DFT results

compound & space group & system & functional & remark & computed electronic band gap [eV] & experiment \\
\hline
rock-salt AgCl & Fm-3m & - & HSE06@PBE & - & 2.36 & band gap 3.0 eV \\
GeC & P6$_{3}$/mmc & atomically thin sheet, 1 layer & HSE06@PBE & - & 2.84 & - \\
ordered In$_{0.8}$Ga$_{0.2}$P (11$\bar{2}$0) & R3m & 4.1 Å film & DFT-PBE & - & 1.90 & bulk In0.8Ga0.2P (alloy, F-43m): band gap 1.54 eV (single crystal, 300 K, direct, absorption) \\
TiMo$_{2}$SnS$_{8}$ & C2/m & - & DFT-PBE & - & 0.00 & - \\
NiIn$_{2}$ & I4/mcm & - & RPBE & - & 0.00 & - \\
B1 RbF (0 0 1) & - & 8.6 Å film & HSE06@PBE & - & 6.79 & bulk RbF (rock salt, Fm-3m): band gap 10.3 eV (mostly low-temperature values) \\
hcp Fe & P63/mmc & (0001) surface, 21.1 Å film & DFT (r2SCAN) & doubtful & 0.00 & bulk Fe (Im-3m): band gap 0 eV (a metal, no gap) \\
AgBiOCl$_{2}$ & Cmcm & atomically thin sheet, 1 layer & r²SCAN+D3(BJ) & - & 1.37 & - \\
Ti$_4$N$_4$Cl$_3$Br & Fmm2 & ultrathin sheet, 1 monolayer & vdW-DF2 & - & 0.70 & - \\
antifluorite K2PtCl6 & Fm-3m & (111) surface, 17.3 Å film & DFT-PBE & - & 1.88 & - \\
TaNbO$_{5}$ (1 0 0) & Pmn2$_{1}$ & 7.6 Å film & DFT-PBEsol & - & 2.27 & - \\
BaNi2As2 & C2/m & (001) surface, 11.7 Å film & DFT-PBE & - & 0.00 & bulk BaNi2As2 (C2/m): band gap 0 eV (a metal, no gap) \\